Simulation summary

At the r2SCAN meta-GGA level, monoclinic MnZn2Te3 (Cm) shows a computed largest gap near E_F of 1.898 eV and a computed HOMO-LUMO energy gap ΔE_HL of 1.898 eV.
At the DFT (PBE) level, Ti at the Ta position (TiTa) in monoclinic AlTaN2O (Cc) (1 in 6) shows a computed largest gap near E_F of 2.791 eV and a computed HOMO-LUMO energy gap ΔE_HL of 0.093 eV.
When undoped InSb (zincblende, F-43m) is measured, the band gap is 0.18 eV (298 K). At the B3LYP level, As at the Sb position (AsSb) in InSb (indium antimonide) (1 in 16) (remark: doubtful: the run may have ended in a false, metastable or unconverged electronic or spin state) shows a computed largest gap near E_F of 0.375 eV and a computed HOMO-LUMO energy gap ΔE_HL of 0.375 eV.
According to r²SCAN+D3(BJ), Sb at the Ge position (SbGe) in rhombohedral Mg2SnGeO6 (R3) (1 in 4) has a computed largest gap near E_F of 2.994 eV and a computed HOMO-LUMO energy gap ΔE_HL of 0.000 eV.
At the PBE+D4 level, Cl at the S position (ClS) (site 2 of 3) in trigonal ordered GaSe0.25S0.75 (P3m1) (1 in 12) (remark: doubtful: the moment doesn't fit the electron count, so bands are partly filled on this k-mesh) shows a computed largest gap near E_F of 0.701 eV and a computed HOMO-LUMO energy gap ΔE_HL of 0.000 eV.
In experiments on ZrSe2 (1T, P-3m1), the band gap is 1.1 eV. At the TPSS level, monoclinic ZrSe2 (zirconium diselenide) (P21/c) shows a computed largest gap near E_F of 0.409 eV and a computed HOMO-LUMO energy gap ΔE_HL of 0.409 eV.
As measured, In0.5Al0.5N (alloy, wurtzite, P63mc) has an optical gap of 2.56 eV (film, sputtered on sapphire, degenerate n-type 10^20-10^21 cm-3, Burstein-Moss shifted). According to DFT-LDA, Sn at the In position (SnIn) in rhombohedral ordered In0.5Al0.5N (R-3m) (14.3% Sn) has a computed largest gap near E_F of 1.375 eV and a computed HOMO-LUMO energy gap ΔE_HL of 0.000 eV.
As measured, SiC (P63mc) has a band gap of 3.33 eV (optical). At the DFT (PBE) level, wurtzite silicon carbide shows a computed largest gap near E_F of 2.303 eV and a computed HOMO-LUMO energy gap ΔE_HL of 2.303 eV.
At the PBE+D3(BJ) level, B at the Si position (BSi) (site 2 of 2) in monoclinic ordered Ge0.25Si0.75O2 (C2/m) (1 in 9) shows a computed largest gap near E_F of 3.857 eV and a computed HOMO-LUMO energy gap ΔE_HL of 0.000 eV.
According to DFT (PBE), a neutral vacant Zn site (VZn) (site 2 of 2) in trigonal CdZn2Se3 (P3m1) (24-atom cell) has a computed largest gap near E_F of 0.931 eV and a computed HOMO-LUMO energy gap ΔE_HL of 0.000 eV.
According to HSE06@PBE, Pb at the Ba position (PbBa) in rhombohedral Ba3W2O9 (R-3c) (1 in 6) has a computed largest gap near E_F of 5.184 eV and a computed HOMO-LUMO energy gap ΔE_HL of 5.184 eV.
According to HSE06 hybrid DFT, a neutral vacant Mg site (VMg) (site 2 of 3) in triclinic Mg3Zn4S6Se (P1) (28-atom cell) (remark: doubtful: the moment doesn't fit the electron count, so bands are partly filled on this k-mesh) has a computed largest gap near E_F of 2.951 eV, a computed HOMO-LUMO energy gap ΔE_HL of 0.000 eV, a net spin magnetisation per cell of 1.5 Bohr magnetons and a maximum local spin moment of 0.248 Bohr magnetons.
At the HSE03 level, rhombohedral YScIn2N4 (R-3m) shows a computed largest gap near E_F of 2.781 eV and a computed HOMO-LUMO energy gap ΔE_HL of 2.781 eV.
According to DFT (PBEsol), N at the O position (NO) in orthorhombic Li2PdO2 (Immm) (10% N) has a computed largest gap near E_F of 0.406 eV and a computed HOMO-LUMO energy gap ΔE_HL of 0.406 eV.
At the B3LYP level, a neutral vacant Al site (VAl) in monoclinic ScAlB2N4 (Pm) (32-atom cell) (remark: doubtful: the moment doesn't fit the electron count, so bands are partly filled on this k-mesh) shows a computed largest gap near E_F of 1.708 eV, a computed HOMO-LUMO energy gap ΔE_HL of 0.000 eV, a net spin magnetisation per cell of 2.25 Bohr magnetons and a maximum local spin moment of 0.371 Bohr magnetons.
According to revPBE, P substituting for S (site 1 of 2) in SrLa2S2Se2 (Cc) (25% P) (remark: doubtful: the moment doesn't fit the electron count, so bands are partly filled on this k-mesh) has a computed largest gap near E_F of 0.887 eV and a computed HOMO-LUMO energy gap ΔE_HL of 0.000 eV.
According to DFT (PBEsol), rhombohedral CdScInO4 (R3m) has a computed largest gap near E_F of 1.136 eV and a computed HOMO-LUMO energy gap ΔE_HL of 1.136 eV.
According to r²SCAN+D3(BJ)-ATM, trigonal ScCu2GaO4 (P-3m1) has a computed largest gap near E_F of 1.431 eV and a computed HOMO-LUMO energy gap ΔE_HL of 1.431 eV.
According to r²SCAN0, cubic Si3C5 (P-43m) has a computed largest gap near E_F of 3.236 eV and a computed HOMO-LUMO energy gap ΔE_HL of 3.236 eV.
Experiment gives YTaO4 (P2/c) an optical gap of 5.1 eV (at an unstated temperature, from absorption and luminescence, on a powder). According to HSEsol, M'-yttrium tantalate (P2/c) has a computed largest gap near E_F of 5.527 eV and a computed HOMO-LUMO energy gap ΔE_HL of 5.527 eV.
In experiments on undoped Ga0.25Al0.75As (alloy, F-43m), the band gap is 2.0 eV (300 K, indirect, Schottky barrier photoresponse). According to DFT-LDA, a neutral vacant Al site (VAl) (site 3 of 3) in triclinic ordered Ga0.25Al0.75As (P1) (32-atom cell) has a computed largest gap near E_F of 1.200 eV and a computed HOMO-LUMO energy gap ΔE_HL of 0.000 eV.
Experiment gives In0.4Ga0.6P (alloy, F-43m) an optical gap of 1.85 eV (continuous film 3-3.5 nm thick on GaP(111), made by In ion implantation and annealing, optical absorption edge extrapolation). According to DFT (PBE), Pb at the Ga position (PbGa) (site 3 of 3) in monoclinic ordered In0.4Ga0.6P (Cm) (11.1% Pb) has a computed largest gap near E_F of 0.521 eV and a computed HOMO-LUMO energy gap ΔE_HL of 0.000 eV.
At the PBE0 level, a neutral vacant Al site (VAl) (next to 4 P) in trigonal Al3P2As (P3m1) (24-atom cell) (remark: doubtful: the moment doesn't fit the electron count, so bands are partly filled on this k-mesh) shows a computed largest gap near E_F of 1.061 eV, a computed HOMO-LUMO energy gap ΔE_HL of 0.000 eV, a net spin magnetisation per cell of 1.5 Bohr magnetons and a maximum local spin moment of 0.303 Bohr magnetons.
At the HSE06 hybrid DFT level, rhombohedral Ga2Al2As3Sb (R3m) shows a computed largest gap near E_F of 0.450 eV and a computed HOMO-LUMO energy gap ΔE_HL of 0.450 eV.